compound & space group & system & method & V/N [Å³ per atom] & measured \\
\hline
Tl2ZnF4 & I4/mmm & -1% biaxial strain parallel to (001) & r²SCAN & 17 & - \\
Ag7Cu & Fm-3m & - & GFN1-xTB (tight binding) & 18 & - \\
Hg3Zn3SSe5 & P3m1 & +1.2% biaxial strain in the (0001) plane & GGA-PBEsol & 25 & - \\
Cs3Rb3Bi2 & P3m1 & - & r²SCAN & 55 & - \\
La2Co4InGa3 & P-4m2 & +0.5% uniaxial strain parallel to [001] & MACE-MPA-0 (machine-learned potential) & 18 & - \\
Y4Ir3Au & P4/mmm & - & GGA-PBEsol & 20 & - \\
Ga6AlP6As & R3m & - & r²SCAN & 21 & - \\
Co6NiTa2V2 & P3m1 & -1.5% biaxial strain parallel to (0001) & GGA-PBEsol & 12 & - \\
Y3P2Bi & P-3m1 & at 1 GPa & r²SCAN & 25 & - \\
HgSbAs & P3m1 & - & GGA-PBEsol & 25 & - \\
MgGa2Te4 & Aem2 & - & r²SCAN & 33 & - \\
La2ScAlO6 & I4/m & - & GGA-PBEsol & 12 & - \\
TiCoIrPt & P4222 & - & r²SCAN & 14 & - \\
Pd3Ag2 & P4/mmm & +2% biaxial strain parallel to (001) & EAM (force field) & 16 & - \\
TiPd austenite & - & at a pressure of 2.5 GPa & r²SCAN & 16 & TiPd (Pm-3m) at ambient pressure: volume 16.08 Å³/atom (diffraction) \\
Ca2CrSbO6 & C2/m & parallel spin alignment & WC & 12 & - \\
In7P4Sb3 & R3m & - & GGA-PBEsol & 29 & - \\
InBNP & C2/m & - & rev-vdW-DF2 & 16 & - \\
Ag3BiSe4 & I-42m & +1.2% biaxial strain parallel to (001) & PET-MAD-S 1.6 (machine-learned potential) & 29 & - \\
CoPt2Cu5 & I4/mmm & - & MACE-MPA-0 (machine-learned potential) & 13 & - \\
Ti2MoWAg6Al6 & Fmmm & -1.2% uniaxial strain parallel to [010] & r²SCAN & 16 & - \\
AuAg4In & Cmmm & - & r²SCAN & 18 & - \\
Ti2PtNiSi2 & R3m & -1.2% uniaxial strain parallel to [11-20] & BLYP & 16 & - \\
In4Pb & P-3m1 & - & WC & 27 & - \\